Calculated properties

the reaction AlCl3* → AlCl2* + Cl* on Al/Ni-terminated NiAl(110) precovered with 7.5 Cl per nm², 0.94 nm² cell
functional: rev-vdW-DF2
remark: the barrier may be too high, as the path starts above the reactants' lowest state; the saddle has no imaginary mode on a rigid slab
r(Al···Cl) of the scissile bond in the transition structure: 3.18 angstrom
net QTAIM charge on the adsorbate in the transition state: -0.20 e
ZPE correction to Ea,fwd: -0.01 eV

CO2 on Co/Si-terminated CoSi2(110)
functional: r2SCAN+rVV10//rev-vdW-DF2
remark: the same calculation in rev-vdW-DF2 missed its lab check on binding energies
harmonic Gibbs free energy of adsorption at 10 Pa and 200 °C: 0.24 eV
harmonic Gibbs free energy of adsorption at 10 Pa and 300 °C: 0.49 eV
harmonic Gibbs free energy of adsorption at 10 Pa and 400 °C: 0.75 eV

β-Si3N4(0001) covered with NH2 (6.0 nm⁻²) and NH (6.0 nm⁻²), band of the N-H stretch of hydrogen-bonded NH bonded to two Si (2 modes per cell) at the reacting site after the step N-H* + SiMe2(NMe2)2 → N-SiMe2(NMe2)* + HNMe2, 1.5 nm² surface cell
functional: DFT-PBEsol
remark: the product may have lower forms
average interatomic distance in the bonds that stretch: 1.042 angstrom

aluminum nitride (AlN), H_i, total magnetic moment 1 μB for q = 0 and 0 μB for q = -1
functional: DFT-r2SCAN
remark: one charge is never the lowest (negative U); such values missed their lab check
full width at half maximum of the emission band at 0 K for electron capture at charge 0: 0.73 eV
luminescence band width at 0 K for capture of a hole by the defect with charge -1: 0.59 eV

low-density amorphous InGaZnO4 (4.75 g/cm³), Zn atom (bonded to 3 O; 2.38 Å from the defect) at interstitial H (charge +1; as a hydroxyl; nearest metals Zn at 2.4 Å, Ga at 2.5 Å, Zn at 2.7 Å, Zn at 3.3 Å and Zn at 3.3 Å)
functional: DFT-r2SCAN
remark: not checked against measurements; a learned potential made the glass; includes a lasting rearrangement of the glass; without the cell's charged background, about 0.2 eV higher per unit of positive charge; with the core hole its sign may differ
ΔEB(Zn 1s, initial state) with respect to the pristine-film Zn average: 0.76 eV
change in the atom's initial-state Zn 1s binding energy on introducing the defect: 0.23 eV

pristine Au(111), ordered monolayer of the carboxylic acid C13H26O2 (R-COOH → RCOO* + ½ H2, R = dodecyl), coverage 5.49 molecules nm⁻², 2 per surface cell
functional: BEEF-vdW on rev-vdW-DF2 geometries
remark: not checked against measurements; without the herringbone reconstruction
reaction energy per molecule relative to the uncoated surface and gas-phase molecules (negative = favorable): 0.06 eV
bare-substrate work function: 5.37 eV

4H-CSi, W_C, 4H, 1×10²⁰ cm⁻³ of neutral W_C(h), relaxed off-center, W_i–V_C-like
functional: HSE06 (partly with r2SCAN force constants) + T-matrix and Boltzmann transport
remark: the same calculation in r2SCAN missed its lab check; from a small supercell, whose images affect the defect strongly
κ_lat perpendicular to c at room temperature: 107 W m⁻¹ K⁻¹
lattice thermal conductivity along the c axis at room temperature: 99.9 W m⁻¹ K⁻¹

(111)-oriented bixbyite In2O3 with a hydroxylated surface (bridging OH: 3.4 nm⁻²), band of the O-H stretch of OH bonded to two In (one mode per cell) at the reacting site before the step O-H* + SiMe3(NMe2) → O-SiMe3* + HNMe2, 1.8 nm² surface cell
functional: rev-vdW-DF2
remark: such values missed their lab check in r2SCAN+rVV10
harmonic normal-mode frequency: 3669 cm-1

Al2O3/GaAs(001) stack (As-terminated substrate), As atom (bonded to 1 H at 1.51 Å, 1 As at 2.45 Å and 2 Ga at 2.52 to 2.55 Å; 1.6 Å into the GaAs from the interface) in a stack
functional: HSE06 ΔSCF
remark: atoms' shifts narrowly missed their lab check; one small model of the interface
As 3d XPS peak shift toward higher binding energy from the average position inside the GaAs: 1.28 eV

clean (-111) surface of monoclinic HfO2, one impact of a neutral 25 eV Ar atom, incident along the normal, aimed at a point 0.1 Å from the middle of the widest gap between the top atoms, on a line that passes 0.30 Å from O 2.0 Å below the top and 1.78 Å from Hf 1.5 Å below the top, slab at 0 K
functional: r2SCAN molecular dynamics
remark: one trajectory, not a mean
final Ek(remaining atoms) at t = 181 fs: 7.72 eV
end-of-run PE gain (after 181 fs): 8.72 eV
E_diss (damping into the surrounding solid, end of the 181 fs run): 1.28 eV

antipolar orthorhombic (Pbca) ZrO2 with Ga on 12.5% of the cation sites and compensating vacancies on 3.12% of the O sites, stress-free, one quasi-random Zr28Ga4O62 cell
functional: r2SCAN+rVV10
CN_eff(Ga): 5.5
average bond distance of Ga to its bonded neighbors: 2.006 angstrom
CN_eff(Zr): 6.6
average bond distance of Zr to its bonded neighbors: 2.138 angstrom
CN_eff(O): 3.3
average bond distance of O to its bonded neighbors: 2.119 angstrom

(111)-oriented TiN with O on every N site of the next growth layer and H attached to one of every three such O atoms, Al atom (bonded to 3 C, and to O of the surface) of intact adsorbed AlEt3, coverage 1.08 × 10¹⁴ cm⁻²
functional: RPBE ΔSCF on r2SCAN+rVV10 geometries
remark: its lab check passed, but had no case like this; an idealized termination; its calibration, in a metal, may not carry over
binding energy of the Al 2p3/2 photoemission line (zero at the Fermi level, calibrated using one measured line): 72.62 eV

pristine monoclinic ZrO2(-111), surface Zr atom (bonded to 6 O, and to F of the adsorbate; 1.6 Å below the adsorbate-free surface's top heavy atom; one of 3 alike) beside reacted NF3 (split into NO (with O from the slab, with no bond to the surface) and 3 × F (on Zr)), coverage 0.75 × 10¹⁴ cm⁻²
functional: PBEsol ΔSCF on r2SCAN+rVV10 geometries
remark: its lab check passed, but had no case like this; its calibration, in a metal, may not carry over; other products may be lower; less sure for a transition metal in a compound
Zr 3d5/2 core-electron binding energy (CEBE) from the adsorbate-free substrate's vacuum level on a scale anchored to one measured line: 186.63 eV

Rh(001)/P4mm-KNbO3(001)/Rh(001) junction in short circuit, 17 cation planes thick, ending in NbO2, fcc Rh strained to fit the film, abrupt single-domain model
functional: RPBE on r2SCAN+rVV10 geometries
remark: the same calculation in r2SCAN+rVV10 missed its lab check; sensitive to the k-mesh; carriers spilled into the film in r2SCAN+rVV10, so barriers and fields reflect a pinned band edge, not the interface; includes any change in the interface's bonding
n-type SBH difference between polarization states (away from minus toward the electrode): 0.58 eV

clean Si(001)-2×1, with one Sn atom just under the site, reaction GeH4(g) → GeH3* + H* (dissociative adsorption) at the two atoms of one dimer (bare Si and bare Si), 2.36 nm² cell
functional: r2SCAN+rVV10
remark: this method missed its lab check on barriers
Ea from the adsorbed state: 0.30 eV
ΔE‡ measured from the infinitely separated reactants: -0.12 eV
reverse activation barrier Ea(rev): 2.27 eV

substitutional F on the O site in amorphous In-Ga-O (In:Ga = 1:1)
functional: DD-PBE0
remark: a learned potential made the glass; not checked against measurements; the sites that gave a value needn't be typical
RMS deviation of the O vacancy filling reaction energy from its site average (source ½F2, q = 0 unfilled and +1 filled, electron chemical potential at the CBM): 0.46 eV
RMS deviation of the O vacancy filling reaction energy from its site average (source ½F2, q = +2 unfilled and +1 filled, electron chemical potential at the CBM): 0.62 eV

tellurantimony (Sb2Te3), Ru_i
functional: DFT-HSE06
remark: a lower state may be missing; a charge may not be stable; a further charge may be stable; this method missed its lab check
highest stable defect charge state: 1 e
lower end of the stable charge-state range: -2 e

initially bare Ru(0001), then modified (added H: 1.3 per nm²), recoil ejection of H from the surface, kick along the outward normal to the H atom, which has 3 H-Ru bonds to the surface and is outermost, 0.76 nm² cell at 0 K
functional: r2SCAN molecular dynamics
remark: this method missed its lab check on differences between elements' cohesive energies
recoil ejection threshold: 2.99 eV
ratio of threshold recoil energy to frozen-atom removal energy: 1.00

alpha-NbPd3
functional: DFT-PBEsol
lattice parameter a: 3.878 angstrom
c: 7.964 angstrom
observed: a = 3.87, c = 7.96 Å (diffraction)

gas-phase reaction [Be(OH)2]2 → 2 Be(OH)2
functional: a collision-limit estimate on r2SCAN-D4//PBE0-D3(BJ)
remark: not checked against measurements
upper bound on log10(k∞/s⁻¹) at 200 °C: -5.3
upper bound on log10(k∞/s⁻¹) at 300 °C: -1.0
upper bound on log10(k∞/s⁻¹) at 400 °C: 1.9

CpH on W(110)
functional: optB88-vdW//rev-vdW-DF2
remark: the same calculation in rev-vdW-DF2 missed its lab check on binding energies
harmonic Gibbs free energy of adsorption at 10 Pa and 200 °C: -1.08 eV
harmonic Gibbs free energy of adsorption at 10 Pa and 300 °C: -0.80 eV
harmonic Gibbs free energy of adsorption at 10 Pa and 400 °C: -0.52 eV

otherwise bare Si(001)-2×1 with a single-atomic-layer Ge termination, reaction SnH2* → Sn* + H2(g) (elimination from an adsorbed fragment; the group's H leaves with one of its own H atoms) bridging the two atoms of one dimer (Ge and Ge), 2.36 nm² supercell
functional: RPBE//r2SCAN+rVV10
remark: not checked against measurements; the surface rearranged as it relaxed
reaction energy ΔEr to the isolated products: -0.38 eV
surface reaction energy excluding product desorption: -0.35 eV
ΔE_des of the gaseous product: -0.03 eV

clean (0001) face of Al2O3 in the alpha phase, Cl atom (bonded to Mo, and to Al of the surface; one of 2 alike) of intact adsorbed MoOCl4, coverage 0.73 × 10¹⁴ cm⁻²
functional: HSE06 ΔSCF on r2SCAN+rVV10 geometries
remark: its lab check passed, but had no case like this; partly dissociated, with a bond stretched by over 18%; a bond of the surface opens
Cl 2p3/2 core-electron binding energy (CEBE) from the adsorbate-free substrate's vacuum level on a scale anchored to one measured line: 204.53 eV

regular silicon-silicon bond near the interface of SiO2 on Si0.5Ge0.5(001) biaxially strained to match silicon, 1.6 Å into the Si0.5Ge0.5 from interface 1, total charge 0, reaction: among the atoms of Si-Si + H2O, a step that breaks Si-Si and O-H and forms Si-O, Si-H and Si-O
functional: RPBE
remark: one path at one site in one model; not checked against measurements
energy difference between final and initial states, E_f − Ei: 0.44 eV